Calculated properties

- MgZn2-type ScFe2: MACE-MPA-0 (a learned potential that was trained on PBE), at its own relaxed structure and not DFT's atomic volume 14.4 A^3/atom [experiment: ScFe2 (Fd-3m): volume = 14.53 Å³/atom (diffraction)]
- ZnCr2O4 (Fd-3m): SCAN c33 292 GPa, c44 95.9 GPa, c66 95.9 GPa
- rhombohedral SbI3: r2SCAN+rVV10 cohesive energy 2.16 eV/atom [experiment: cohesive energy = 1.73 eV per atom (heats of formation)]
- NbCo3 (P63mc): vdW-DF2 atomic volume 13.2 A^3/atom
- beta-tungsten oxide (W10O29): RPBE total magnetic moment per atom 0.00 μ_B/atom
- zircon-type YAsO4 (I41/amd), on the r2SCAN structure: DFT-HSE06 calculated min. direct gap 6.11 eV
- Ba3NiSb2O9 (P63mc): r2SCANh a 5.790 Å, lattice parameter c 14.280 Å [experiment: a = 5.837, c = 14.392 Å (hexagonal elpasolite, X-ray diffraction)]
- Cs3Bi2I6Cl3 (P-3m1, No. 164): optB86b-vdW atomic volume 41.7 A^3/atom
- SnP2S6 (R3, No. 146), on the r2SCAN+rVV10 structure: DD-RSH-CAM with spin-orbit coupling calculated min. direct gap 2.83 eV
- C15 NbCr2 (Fd-3m): PET-OMat (a learned potential that was trained on PBE), at its own relaxed structure and not DFT's heat of formation -0.04 eV/atom [experiment: formation enthalpy = -5 kcal/mol (298 K)]
- PbF2 (Fm-3m): revTPSS calculated min. direct gap 4.62 eV [experiment: band gap = 5.84 eV (298 K, reflectance)]
- hexagonal close-packed Mg: MS2 a 3.153 Å, lattice parameter c 5.228 Å [experiment: a = 3.21, c = 5.21 Å (hcp, 298 K)]
- monoclinic CrS: DFT-HSE06 calculated min. direct gap 2.12 eV
- A15 Cr3Ga (Pm-3n): B3LYP atomic volume 15.8 A^3/atom [experiment: volume = 12.58 Å³/atom (diffraction)]
- rock-salt LaP (Fm-3m), on the r2SCAN+rVV10 structure: DFT-HSE06 calculated Eg 0.12 eV
- tetragonal BaC2: DFT-PBE lattice parameter c 7.237 Å [experiment: a = 4.4, c = 7.06 Å (C11 type)]